MgCuGa [I4mm] by SCAN+rVV10 -> atomic volume 15 Å³/atom
tetragonal Rb₂PI₅ [I4mm] by PBEsol -> atomic volume 43 Å³/atom
orthorhombic Ge₂Sn₅C [Amm2] by PBEsol -> atomic volume 27 Å³/atom
Al6PAs5 [P-4m2], at 1 GPa by GFN1-xTB (tight binding) -> atomic volume 21 Å³/atom
rhombohedral InS [R3m] by BEEF-vdW -> atomic volume 29 Å³/atom [experiment: InS (Pnnm): volume 23.29 Å³/atom (diffraction)]
rhombohedral Co₄P₄Se₃S [R3] by PBEsol -> atomic volume 14 Å³/atom
Li3P [Pm-3n] by LDA -> atomic volume 13 Å³/atom [experiment: Li3P (P63/mmc): volume 14.63 Å³/atom (167 K, diffraction)]
Zn2Hg2SeTe3 [P3m1] by Stillinger-Weber (force field) -> atomic volume 30 Å³/atom
monoclinic CsRbHOBr [Cm] by PBEsol -> atomic volume 28 Å³/atom
monoclinic Y₄CNS₂ [P2/m] by HSE06 -> atomic volume 18 Å³/atom
Ag2NiCu [P4/mmm] by PET-OMat-S (machine-learned potential) -> atomic volume 14 Å³/atom
full-Heusler TaFe₂Al [Fm3̄m], +1.6% equibiaxial strain in (110) by PET-OMat-S (machine-learned potential) -> atomic volume 13 Å³/atom
trigonal Ga₃BN₃P [P3m1] by PBEsol+D3 -> atomic volume 12 Å³/atom
orthorhombic WNbFe [Imma] by PET-OMat-S (machine-learned potential) -> atomic volume 15 Å³/atom
GaAlPBi [Pmm2] by r2SCAN+SOC -> atomic volume 26 Å³/atom
triclinic BaCaGe₄O₁₀ [P1] by SevenNet-l3i5 (machine-learned potential) -> atomic volume 13 Å³/atom
trigonal Ag₃Al₂GaSe₆ [P31m] by rev-vdW-DF2 -> atomic volume 22 Å³/atom
monoclinic SrO₂ [C2/c] by LDA -> atomic volume 14 Å³/atom [experiment: SrO2 (I4/mmm): volume 13.76 Å³/atom (diffraction)]
hexagonal YSH [P6̄m2], +0.8% equibiaxial strain in (112̄0) by AM05 -> atomic volume 15 Å³/atom
rhombohedral In₃Al₂AsSb₄ [R3m], at 0.5 GPa by HSE12 -> atomic volume 31 Å³/atom
NbCo2Zn [Fm-3m], -1.2% biaxial strain in the (001) plane by HSE06 (remark: doubtful) -> atomic volume 14 Å³/atom
monoclinic PbCl₂ [P2₁/m] by HSE06 -> atomic volume 30 Å³/atom [experiment: PbCl2 (Pnma): volume 25.91 Å³/atom (diffraction)]
cubic GaN by BEEF-vdW -> atomic volume 12 Å³/atom [experiment: GaN (P63mc): volume 11.52 Å³/atom (diffraction)]
tetragonal LaAlSi [I4₁md] by HSE03 -> atomic volume 23 Å³/atom